When BiBaRb (space group P-62m) (temperature: 300) is calculated with Boltzmann equation in PET-MAD, on a structure that the potential relaxed and DFT didn't, the proportion of lattice thermal conductivity due to interband phonon tunnelling at 300 K (Boltzmann transport, machine-learned interatomic potential) is 15.51 %, the 4ph share of the total scattering rate of heat-carrying phonons at 300 K (phonon BTE with an ML potential) is 13.7 %, the mean free path above which phonons carry half of the heat at 300 K (Boltzmann transport, machine-learned potential) is 9.5 nm, the a-axis lattice thermal conductivity at 300 K (BTE, machine-learned potential) is 0.49 W/m·K, the lattice thermal conductivity along the b axis at 300 K from the Boltzmann transport equation with a machine-learning potential is 0.49 W/m·K and the lattice thermal conductivity along the c axis at 300 K (BTE, MLIP) is 0.53 W/m·K. We ran r2SCAN on Ni11BeGe4 (space group I41/amd) and found that its frequency shift per unit pressure of the highest Gamma-point phonon is 3.84 cm⁻¹ per GPa, its mode Grüneisen parameter of the highest-frequency zone-center phonon is 2.06, its pressure slope dν/dP of the highest-wavenumber Raman band is 3.84 cm⁻¹ per GPa, its minimum Grüneisen parameter of zone-center modes above 50 cm⁻¹ is 1.60, its bulk modulus B under hydrostatic conditions is 209 GPa and its highest Γ-point phonon frequency without LO–TO splitting is 389 cm^-1. We ran r2SCAN on Ta4ON4 (space group I4/m) and found that its formation energy is -1.4 eV per atom. We ran r2SCAN+rVV10 with the gap of HSE06, with independent particles on CdBe2Te3 (space group Cc) and found that its largest principal value of the long-wavelength refractive index n∞ is 2.67 and its Wemple–DiDomenico oscillator energy is 5.5 eV. When FeRbO2 (space group P212121) is calculated with r2SCAN+U, the cell volume per atom is 17 Å^3/atom. Experimentally, FeRbO2 (Pbca) has a volume of 16.86 Å³/atom (298 K, diffraction). We ran HSE06 on Y2SiO7C (space group P-1) and found that its calculated band-gap energy is 6.9 eV. When K2Cd2Te3 (space group P41212) is calculated with r2SCAN+rVV10, the cell volume per atom is 35 Å^3/atom. When SrGe3Si4 (space group P-3m1) is calculated with r2SCAN, the energy above the lowest-energy combination of other phases is 52 meV/atom and the DOS at EF is 0.01 per eV per atom.